First-principles data

1. tetragonal NbRu3Si2 in #123, Ta-for-Nb substitution (TaNb), 1/4 substitution: DFT (r2SCAN) DOS near EF (about ±0.4 eV) 0.495 states/eV per atom
2. corundum-type Ti2O3 in R-3c: N12-SX DOS near EF (about ±0.4 eV) 0.106 states/eV per atom
3. hexagonal MnN2W in #194, neutral Mn-site vacancy (VMn), calculated in a cell of 32 atoms: DFT (r2SCAN) DOS near EF (about ±0.4 eV) 0.226 states/eV per atom, spin polarisation in the vicinity of the Fermi level 77.35 %, total magnetic moment per cell 33.02 μB, maximum site-projected spin moment 4.239 μB
4. tetragonal Co8MoNbW2 in #115, Bi-for-W substitution (BiW), 1/4 substitution: r2SCAN+rVV10 DOS near EF (about ±0.4 eV) 0.985 states/eV per atom, spin polarisation in the vicinity of the Fermi level -37.64 %, total magnetic moment per cell 30.21 μB, maximum site-projected spin moment 1.900 μB
5. Ca2Al7Ga in C222: optB88-vdW DOS near EF (about ±0.4 eV) 0.327 states/eV per atom
6. orthorhombic As3GaLa2Rh4 in #21, Pd-for-Rh substitution (PdRh) (site 2 of 3), 1/12 substitution: HISS DOS near EF (about ±0.4 eV) 0.391 states/eV per atom
7. Ta2NbSb in P42/mmc, neutral Nb vacancy, 32-atom cell: DFT (r2SCAN) DOS near EF (about ±0.4 eV) 0.561 states/eV per atom
8. LaAu4Ga3 in P4/mmm, Cd substituting for Ga (5-fold site), 1 in 12: DFT (r2SCAN) DOS near EF (about ±0.4 eV) 0.414 states/eV per atom
9. hexagonal CHfSZr in #187, F-for-C substitution (FC), 1/8 substitution: SOGGA DOS near EF (about ±0.4 eV) 0.304 states/eV per atom
10. hexagonal Ni7V in #187, neutral Ni-site vacancy (v_Ni) (site 2 of 3), calculated in a cell of 24 atoms: optB86b-vdW DOS near EF (about ±0.4 eV) 1.549 states/eV per atom
11. A15 Mo3Pt in #223: hybrid DFT (HSE06) DOS near EF (about ±0.4 eV) 0.815 states/eV per atom
12. tetragonal AlCu3Te4 in #121: DFT (r2SCAN) DOS near EF (about ±0.4 eV) 0.549 states/eV per atom
13. tetragonal Ge7Ir5 in #107, neutral Ge-site vacancy (VGe) (site 1 of 3), calculated in a cell of 36 atoms: vdW-DF-cx DOS near EF (about ±0.4 eV) 0.366 states/eV per atom
14. monoclinic LaO4Te4Y3 in #5: r2SCAN+rVV10 DOS near EF (about ±0.4 eV) 0.183 states/eV per atom
15. L10 FePt: DFT (r2SCAN) DOS near EF (about ±0.4 eV) 0.608 states/eV per atom, spin polarisation in the vicinity of the Fermi level -54.95 %, maximum site-projected spin moment 3.281 μB [lab value: ordered moment = 2.8 μB (for Fe, by neutron diffraction, on a bulk sample)]
16. rhombohedral AsMgNi2O6 in #146, neutral Ni-site vacancy (VNi) (site 2 of 2), calculated in a cell of 40 atoms: MVS DOS near EF (about ±0.4 eV) 0.151 states/eV per atom, spin polarisation in the vicinity of the Fermi level 90.46 %, total magnetic moment per cell 7.999 μB, maximum site-projected spin moment 1.510 μB
17. tetragonal Mg3Pd4Ta in #123, Hf-for-Ta substitution (HfTa), 1/4 substitution: r2SCAN+D3(BJ)-ATM DOS near EF (about ±0.4 eV) 0.418 states/eV per atom
18. trigonal C4NbTa4Ti3 in #156: mBEEF DOS near EF (about ±0.4 eV) 0.623 states/eV per atom
19. orthorhombic CoFe3Ni3Pt in #69, Cu-for-Ni substitution (CuNi) (site 1 of 3), x_Cu = 16.7%: DFT-LDA DOS near EF (about ±0.4 eV) 1.085 states/eV per atom, spin polarisation in the vicinity of the Fermi level -27.85 %, maximum site-projected spin moment 2.587 μB
20. tetragonal Ir3Rh in #123, neutral Ir-site vacancy (VIr) (next to 8 Ir and 4 Rh), calculated in a cell of 32 atoms: optB86b-vdW DOS near EF (about ±0.4 eV) 1.058 states/eV per atom
21. HfTaSn2S8 in C2/m, Al substituting for Sn, 1 in 4: r2SCAN+D3(BJ) DOS near EF (about ±0.4 eV) 0.309 states/eV per atom
22. orthorhombic Rh3Ta2 in #43, neutral interstitial O (O_i), calculated in a cell of 30 atoms: DFT (PBEsol) DOS near EF (about ±0.4 eV) 0.633 states/eV per atom
23. tetragonal Br5Cs2SW in #107, As-for-S substitution (AsS), 1/4 substitution: TM (remark: doubtful: the average over energy may be far from the value at the Fermi level itself, and can even change the other way) DOS near EF (about ±0.4 eV) 0.352 states/eV per atom
24. tetragonal Co2RuW in #123, neutral W-on-Ru antisite defect (WRu), calculated in a cell of 32 atoms: DFT-LDA DOS near EF (about ±0.4 eV) 0.902 states/eV per atom